HISS run on Cd4SSe2Te (R3m, rhombohedral), +1% biaxial strain in the (10-10) plane finished: calculated smallest direct gap = 1.059 eV, energy relative to the unstrained cell = 1.422 meV/atom, mean in-plane stress, positive in tension = 0.782 GPa
QSGW run on h-BN finished: calculated band gap = 6.94 eV [measured: optical gap = 5.9 eV (hexagonal (hBN), electron energy loss spectroscopy)]
PBEsol run on Sr5CaAs4P2 (Amm2) finished: transverse speed of sound in a polycrystal = 2.578 km/s, elastic Debye temperature = 279.8 K
HISS run on Ag3In2Ge (P6/mmm) finished: calculated band gap = 0.00 eV
PET-OMat-S (machine-learned potential) run on Ca2RuRhGe2 (P-4m2) finished: lowest optical phonon at the zone centre (negative if imaginary) = 130.2 cm⁻¹
MGGAC run on YLaAg2Se4 (P2/m, monoclinic) finished: calculated band gap = 2.20 eV
r2SCAN+rVV10+SOC run on Cu3TlO2 (P2, monoclinic), at 10 GPa finished: calculated band gap = 0.00 eV
PBEsol run on hexagonal CdSe, +1.6% biaxial strain in the (11-20) plane finished: lowest optical phonon at the zone centre (negative if imaginary) = 32.98 cm⁻¹, mean lattice thermal conductivity at 300 K = 8.208 W/(m K), lattice thermal conductivity across the c axis at 300 K = 7.885 W/(m K), lattice thermal conductivity along the c axis at 300 K = 8.854 W/(m K), mean lattice thermal conductivity at 300 K with a single isotope of each element = 8.428 W/(m K) [measured: CdSe (hexagonal, P63mc): thermal conductivity = 6.9 W/(m K) (single crystal, along c, undoped); unstrained CdSe (P63mc): thermal conductivity = 9 W/(m K) (295 K); unstrained CdSe (hexagonal, point group 6mm, P63mc): thermal conductivity = 6.2 W/(m K) (single crystal, in the basal plane, 293 K)]
PET-OMat-S (machine-learned potential) run on OsB (P-6m2) finished: volume = 10.5 Å³ per atom
PET-MAD-S 1.6 (machine-learned potential) run on ZnHg4S4Te (Imm2, orthorhombic) finished: energy of formation = -0.34 eV per atom
PBEsol run on LiMg3La2Pd4 (C222) finished: energy of formation = -0.59 eV per atom
LAK run on TaTi2Ge (Fm-3m, cubic), on the lattice of Ti2TaSn finished: density of states within about 0.2 eV of the Fermi level = 0.817 states/eV per atom, mean Fermi velocity = 3.098 10⁵ m/s
r2SCAN run on AlZnTa2 (I4/mmm, tetragonal) finished: energy of formation = -0.14 eV per atom
r2SCAN run on stannite ZnCu2SiTe4 finished: volume = 26.6 Å³ per atom
BEEF-vdW run on AuScTe2 (R-3m, rhombohedral) finished: lowest optical phonon at the zone centre (negative if imaginary) = 42.81 cm⁻¹
HISS run on PbSi4C (Imm2, orthorhombic), -1.2% uniaxial strain along [010] finished: density of states within about 0.2 eV of the Fermi level = 0.217 states/eV per atom, energy relative to the unstrained cell = 1.174 meV/atom, uniaxial stress, positive in tension = -1.631 GPa
LDA run on ordered WSi0.5Ge0.5 (Cmmm, orthorhombic) finished: calculated band gap = 0.00 eV
r2SCAN run on AlNi2La2 (Immm, orthorhombic) finished: volume = 20.9 Å³ per atom
r2SCAN run on chalcopyrite InCuTe2, -1.5% biaxial strain in the (110) plane finished: calculated band gap = 0.44 eV [measured: unstrained InCuTe2 (I-42d): band gap = 0.95 eV]
PET-OMat-S (machine-learned potential) run on La3FeNiAu2 (Cm) (remark: not the ground state) finished: bulk modulus = 63 GPa
HSE06+D3(BJ) run on InSbS (C2/m) finished: volume = 27.3 Å³ per atom
r2SCAN run on Sn4SrSe5 (Immm, orthorhombic), -1% uniaxial strain along [010] (remark: without LO-TO splitting) finished: top optical phonon = 190 cm⁻¹
SCAN run on AlB2P2Sb (P3m1, trigonal) finished: mean electron mass = 0.37 electron masses
mBJ run on GaAlNSb (Cc) finished: calculated band gap = 0.99 eV